Computed values

r2SCAN gives thiospinel Ni2CoS4 (space group Fd-3m) a mean atomic volume of 15.3 Å³/atom. PBE predicts that BaCr5Se8 (space group C2/m) has a mean atomic volume of 21.1 Å³/atom. r2SCAN predicts that UTa4C5 (space group C2/m) has a mean atomic volume of 11.8 Å³/atom. r2SCAN predicts that CaVMoO6 (space group Cm) has a mean atomic volume of 12.8 Å³/atom. r2SCAN+U predicts that CsMnVO4 (space group P63) has a mean atomic volume of 19.2 Å³/atom. r2SCAN gives ZrTi4N5 (space group C2/m) a mean atomic volume of 10.0 Å³/atom. r2SCAN+rVV10 gives CsP2ON3 (space group Imma) a mean atomic volume of 14.3 Å³/atom. r2SCAN+rVV10 predicts that RbLuMnTe3 (space group Cmcm) has a mean atomic volume of 33.3 Å³/atom. Experiment gives NaYO2 (C2/c) a volume of 13.62 Å³/atom (diffraction). r2SCAN+rVV10 predicts that NaYO2 (space group P3m1) has a mean atomic volume of 13.7 Å³/atom. r2SCAN+U predicts that CoFe2GeO6 (space group R3) has a mean atomic volume of 10.0 Å³/atom. LAK gives KMgP (space group P63/mmc) a mean atomic volume of 27.2 Å³/atom. r2SCAN gives LiIrGe (space group Pnma) (spin-unpolarized) a mean atomic volume of 15.8 Å³/atom. r2SCAN gives Ni2CuIn4Ga (space group R-3m) (spin-unpolarized) a mean atomic volume of 17.8 Å³/atom. Experiment gives Ag3Sb (Pmm2) a volume of 18.69 Å³/atom (diffraction). r2SCAN predicts that Ag3Sb (space group Cmcm) has a mean atomic volume of 20.0 Å³/atom. When CoO (Fm-3m) is measured, the volume is 9.71 Å³/atom (diffraction). PBE+U gives rock salt CoO a mean atomic volume of 10.0 Å³/atom. r2SCAN+U+rVV10 predicts that NiMnBr4 (space group P21212) has a mean atomic volume of 24.4 Å³/atom. When Sr2InNbO6 (P21/c) is measured, the volume is 13.35 Å³/atom (diffraction). r2SCANh predicts that Sr2InNbO6 (space group Fm-3m) has a mean atomic volume of 13.5 Å³/atom. r2SCAN+U predicts that LiMn2CrO6 (space group R3) has a mean atomic volume of 9.3 Å³/atom. r2SCAN gives BaSrPt2As2 (space group P-3m1) a mean atomic volume of 24.8 Å³/atom. r2SCAN gives Cs2PtP6 (space group P-31m) a mean atomic volume of 29.0 Å³/atom. PBE gives Eu2H2Se (space group P-3m1) a mean atomic volume of 20.1 Å³/atom. PBE predicts that NiCuAl2 (space group Fm-3m) has a mean atomic volume of 12.6 Å³/atom. r2SCAN+D4 gives (P3N3Br2Cl4)(Br2) (space group Cm) a mean atomic volume of 25.8 Å³/atom. In experiments on BaAgSb (P63/mmc), the volume is 30.99 Å³/atom (diffraction). HSE06 predicts that BaAgSb (space group P63/mmc) has a mean atomic volume of 31.9 Å³/atom.